First-principles data

We ran r²SCAN on Ga2AlAsSb2 (Imm2) and found that its orientationally averaged effective hole mass (harmonic average) is 0.112 m_e.
We ran GGA-PBEsol on the (10-10) surface of Zr₂CAl MAX phase (5.7 Å film) and found that its average DOS within approximately ±0.2 eV of the Fermi level is 0.890 states/eV per atom.
When WC-type tantalum(IV) carbide (P-6m2) is calculated with RPBE (remark: doubtful: it includes the strain energy of another functional's geometry), the heat of formation is -0.22 eV/atom. Measurements on TaC (Fm-3m) find a formation enthalpy of -144.1 kJ/mol, or -0.7467 eV/atom (298 K).
We ran r²SCAN on a Sb_{Ru}⁰ center in marcasite-type ruthenium diantimonide (under +0.8% of biaxial strain in the (001) plane, 24-atom cell, Ru-rich) (remark: doubtful: it includes the strain energy of another functional's geometry) and found that its formation enthalpy is 3.79 eV.
We ran DFT-LDA on the (11-20) surface of delta1-molybdenum mononitride (5.7 Å film) and found that its workfunction is 4.45 eV. As measured, MoN (phase not stated) has a work function of 5.33 eV (capacitor top electrode material).
When the (0 0 1) surface of Bi₂GaIn (P4₂/nmc) (14.8 Å film) is calculated with rSCAN, the workfunction is 4.61 eV.
We ran PBE+D3(BJ) on N substituting for C in Ti2CO2 (I-4m2) (1 in 5) and found that its substitution energy is -2.73 eV.
We ran GGA-PBE on a V_{Se}⁰ center in Cd₃SSeTe (P3m1) (24-atom cell, from the pure elements) (remark: doubtful: it includes the strain energy of another functional's geometry) and found that its formation enthalpy is 2.24 eV.
When the (11-20) surface of AgGaNBr (R3m) (5.0 Å film) is calculated with r²SCAN, the ionisation energy is 5.61 eV.
We ran optB88-vdW on the (1 1 0) surface of MgAgAs-type NiLuSb (10.9 Å film) (remark: doubtful: it includes the strain energy of another functional's geometry) and found that its surface energy σ is 1.44 J m⁻².
When a neutral Sb-on-P antisite in Ga2PSb (P-4m2) (32-atom cell, from the pure elements) is calculated with GGA-PBE, the formation enthalpy is 0.31 eV.
When a B_{Si} center in silicon(IV) oxide (Fddd) (1 in 12) is calculated with GGA-PBEsol, the lattice parameter along the a axis is 4.686 angstrom, the unit-cell edge length b is 9.374 angstrom, the c-axis lattice parameter is 14.67 angstrom, the avg. dopant–NN distance (4 neighbors) is 1.457 angstrom and the relative change in volume per atom is -2.974 %.
We ran GGA-PBEsol on a Te_{Se} center in Au₂Na₄CSe (Amm2) (1 in 4) (remark: doubtful) and found that its average DOS within approximately ±0.4 eV of the Fermi level is 0.059 states/eV per atom.
When the (11-20) surface of wurtzite silver monobromide (P6₃mc) (4.4 Å film) is calculated with DFT-LDA, the calculated bandgap energy is 2.03 eV. Experiment gives bulk AgBr (Fm-3m) a band gap of 2.5 eV (powder, UV-vis diffuse reflectance).
When the (1 0 1) surface of bismuth oxytelluride (I4/mmm) (3.8 Å film) is calculated with GGA-PBE (remark: doubtful: it includes the strain energy of another functional's geometry), the surface energy σ is 0.31 J m⁻².
We ran GGA-PBEsol on an ultrathin sheet of bismuth(III) iodide and found that its electron affinity χ is 3.92 eV.
We ran r²SCAN on an ultrathin sheet of MoSeTe (P6₃mc) (2 layers) (remark: doubtful) and found that its ionisation energy is 4.23 eV.
When the (10-10) surface of NiMnTe₂ (P-3m1) (10.5 Å film) is calculated with WC, the workfunction is 4.68 eV.
When the (100) surface of NbW (Cmmm) (9.6 Å film) is calculated with WC, the workfunction is 3.28 eV.
We ran r²SCAN on a Nᵢ⁰ center in 3C-aluminium nitride (32-atom cell) and found that its maximum host-atom displacement Δr_max is 0.509 angstrom.
We ran rev-vdW-DF2 on a Bi_{Te} center in PtTe (R-3m) (1 in 14) and found that its average DOS within approximately ±0.4 eV of the Fermi level is 0.469 states/eV per atom.
We ran GGA-PBE on a Ru_{Ta} center in NbTaK₂O₆ (P4mm) (1 in 4) and found that its total magnetization of the cell is 3 μ_B.
We ran r²SCAN on a (010) slab of chromium monoarsenide (about 7 Å thick, with Sb for the outermost As) and found that its workfunction is 5.04 eV.
When a B_{C} center (site 1 of 4) in SnSi₃C₄ (P3m1) (under -1.5% of biaxial strain in the (0001) plane (on the ordered crystal's own axes), 1 in 16) is calculated with optB88-vdW (remark: doubtful: it includes the strain energy of another functional's geometry), the substitution energy is 1.58 eV.